Computed values

| compound | symmetry | case | functional | remark | theoretical bandgap energy [eV] | experiment |
|---|---|---|---|---|---|---|
| β-InSe | - | -2% uniaxial strain along [0001] | evGW@r2SCAN | - | 1.33 | InSe (P63/mmc): band gap = 1.34 eV (as the energy of the lowest free exciton, at 17 K, by optical absorption, on a single crystal) |
| Ta12RhAuSb2 | Pmm2 | +1.6% biaxial strain in the (001) plane, other dimensions held | r2SCAN | - | 0.00 | - |
| orthorhombic TaMoN2 | Pmm2 | Pmm2 order with 17% unlike pairs | PBEsol | - | 0.00 | - |
| orthorhombic Ti3In | Cmcm | - | r2SCAN | - | 0.00 | - |
| 2H-YCuO2 | P6_3/mmc | - | DD-RSH-CAM | - | 4.93 | YCuO2 (phase not stated): optical gap = 3.5 eV |
| V2GaC MAX phase | - | +2.4% biaxial strain in the (10-10) plane, other dimensions held | r2SCAN | - | 0.00 | - |
| tetragonal WCu2Al | P4/mmm | - | HSE06 | - | 0.00 | - |
| TiTcNiAl | F-43m | on the lattice of TiTcPtAl | sX-LDA | doubtful | 0.00 | - |